Calculated properties

[DFT (r2SCAN)] yttrium gallium selenide Y4GaSe3 in I4/mmm, No. 139, spin-orbit: if heavy: ρph(300 K) along the most conductive axis = 37.96 μΩ-cm, ρ_max/ρ_min over crystal directions = 1.92, phonon contribution to the resistivity at 77 K from Ziman's formula with the r2SCAN functional and any spin-orbit coupling (SOC) correction = 7.22 μΩ-cm, (1/ρ)(dρ/dT) of the phonon-limited resistivity at room temperature in r2SCAN with any SOC correction = 0.359 % per K, Drude relaxation time at room temperature (r2SCAN, with any spin-orbit correction) = 12.9 fs, plasma frequency (r2SCAN, with any SOC correction) = 2.89 eV
[DFT (r2SCAN)] LiPd in P-6m2: atomic volume = 14 Å³/atom; vs measured: volume = 13.70 Å³/atom (diffraction)